DFT results

Experiment gives FeGe (B20, P213) a saturation moment per atom of 0.5 μB (bulk, field-saturated helimagnet). With HSE06, we obtain for hexagonal FeGe (space group P6/mmm) a net magnetic moment of 1.20 μB/atom.
With HSE06, we obtain for the (0 1 0) face of VMoO<sub>5</sub> (vanadyl molybdate) (space group No. 8) (3.7 Å thin film) a largest spin moment on one atom of 0.754 μB.
Calculations on a two-dimensional (2D) nanosheet of NbMoSe<sub>4</sub> (space group No. 12) (3L) with r2SCAN+D3(BJ) yield a density of states within about 0.2 eV of the Fermi level of 0.547 states/eV per atom.
Experiment gives La2MoO6 (I41/acd) an optical gap of 3.65 eV (at an unstated temperature, by reflection spectroscopy, on a powder). With LDA, we obtain for a P-for-O substitution (P<sub>O</sub>) (4-fold site) in La<sub>2</sub>MoO<sub>6</sub> (space group No. 142) (1 out of 24) a calculated widest gap near the Fermi level of 1.070 eV and a calculated gap between filled and empty levels of 0.000 eV.
Calculations on a Mg-for-Mo substitution (Mg<sub>Mo</sub>) (15-fold site) in Mo<sub>5</sub>Si<sub>3</sub> (pentamolybdenum trisilicide) (space group No. 15) (1 out of 20) with r2SCAN yield a substitution energy of 0.99 eV.
Calculations on a neutral Mn-on-Zn antisite (Mn<sub>Zn</sub>) (site 2 of 2) in MnAuZn<sub>2</sub> (space group No. 119) (32-atom host supercell) with r2SCAN yield a density of states within about 0.4 eV of the Fermi level of 0.360 states/eV per atom, a spin polarisation near the Fermi level of -28.01 %, a net spin moment of the cell of 36.08 μB and a largest spin moment on one atom of 4.115 μB.
With r2SCAN, we obtain for Cd substituting for Ca (12-fold site) in Ca3Pd9B2Ge (space group P-3) (1 in 9) a lattice constant a of 5.795 Å, a lattice constant c of 8.726 Å, a mean distance from the doped site to its 12 nearest neighbours of 2.882 Å and a change in volume per atom of -0.561 %.
With r2SCAN+D3(BJ)+SOC, we obtain for Sr5N2S2 (space group C2/m) (remark: doubtful: it includes the strain energy of another functional's geometry) a formation energy of -1.49 eV/atom.
With HSE06, we obtain for Mg<sub>2</sub>Cd<sub>2</sub>S<sub>3</sub>Se (space group No. 8) a formation energy of -1.16 eV/atom.
With PBEsol, we obtain for a Sn-for-Al substitution (Sn<sub>Al</sub>) in Pu<sub>3</sub>Al (space group No. 99) (1 out of 8) a lattice constant a of 4.558 Å, a lattice constant c of 3.828 Å, a mean distance from the doped site to its 14 nearest neighbours of 3.242 Å and a change in volume per atom of 1.828 %.
Calculations on BaMg<sub>2</sub>PNO<sub>8</sub> (space group No. 143) with HSE06 yield a calculated band gap of 6.38 eV.
Calculations on Ca<sub>3</sub>Co<sub>4</sub>Ga<sub>2</sub> (space group No. 12) with PBEsol yield a lowest optical phonon at the zone centre (negative if imaginary) of 75.17 cm⁻¹.
Calculations on ScInGaAlO<sub>6</sub> (space group No. 146) with MS0 (remark: doubtful) yield a hole mass (harmonic mean over directions) of 2.106 m_e.
With SG4, we obtain for a neutral P vacancy (site 3 of 3) in Ga8NP7 (space group R3) (32-atom cell, from the pure elements) (remark: doubtful: it includes the strain energy of another functional's geometry) a formation energy of 1.62 eV.
With PBEsol, we obtain for the SrSiAs<sub>2</sub>O<sub>8</sub> (1 0 0) surface (space group No. 12) (11.8 Å thin film) a work function of 7.26 eV.
Calculations on the (010) surface of SrMgH4 (space group Cmc21) (19.9 Å film) with sX-LDA yield a calculated smallest direct gap of 3.613 eV.